Q: What does PBEsol give for Zr4Ta4HgAu3 [I4mm]?
A: The mean atomic volume is 19 Å3/atom.

Task: estimate the r²SCAN+D4 result for BaSrCa2O2Te2 [P3m1] (+2.4% (0001) biaxial strain).
Answer: mean atomic volume 30 Å3/atom

Task: estimate the PBEsol result for Ge (P = 3 GPa).
Answer: mean atomic volume 22 Å3/atom
Experimentally, Ge (Fd-3m) at ambient pressure has a volume of 22.64 Å³/atom (298 K, diffraction).

Task: estimate the MS-B86bl result for In2BiSe [R-3m].
Answer: mean atomic volume 28 Å3/atom

Q: What does rVV10 give for SbSF [Pnma]?
A: The mean atomic volume is 19 Å3/atom.

Task: estimate the r²SCAN result for Sr2Ge [Fm-3m] (-1.5% uniaxial strain along [111]).
Answer: mean atomic volume 37 Å3/atom
In experiments on unstrained Sr2Ge (Pnma), the volume is 33.67 Å³/atom (diffraction).

Q: What does PET-OMat-S (machine-learned potential) give for InNi2Si2 [I4/mmm]?
A: The mean atomic volume is 15 Å3/atom.

Q: What does AM05 give for CsHSe [P-1]?
A: The mean atomic volume is 35 Å3/atom.